DFT results

Compound & Space group & Case & Functional & Result & measured \\
\hline
AgCu₃ & No. 139 & lattice fixed to that of Cu₃In & GGA-PBEsol & density of electronic states g(E) within roughly 0.2 eV on either side of the Fermi level 0.305 states/eV per atom; Fermi velocity averaged over the Fermi surface 10.68 10⁵ m/s; direction-averaged Drude plasma frequency 8.618 eV; ħω_p,ab 8.580 eV; Drude plasma energy ħω_p along the c axis 8.695 eV; mean ρ0 × λ over crystal directions 7.397 10⁻¹⁶ Ω m² & - \\
SnTi₂ & No. 194 & - & r2SCAN+SOC & V/N 18.1 A^3/atom & volume = 17.81 Å³/atom (diffraction) \\